[DFT (PBE)] zirconium molybdate (space group C2/c), (010) plane strained biaxially by +3%: cell volume per atom = 13.7 Å3/atom [measured: unstrained ZrMo2O8 (C2/c): volume 13.00 Å³/atom (diffraction)]
[DFT (PBEsol)] C15 CaPd2: cell volume per atom = 18.4 Å3/atom
[PET-MAD-S 1.6 (machine-learned potential)] MnP-type WP (space group Pnma), -0.5% uniaxial strain along [100]: cell volume per atom = 14.5 Å3/atom [measured: unstrained WP (Pnma): volume 14.39 Å³/atom (diffraction)]
[PBE+D3(BJ)] ReMoS4 (space group R3m): cell volume per atom = 17.1 Å3/atom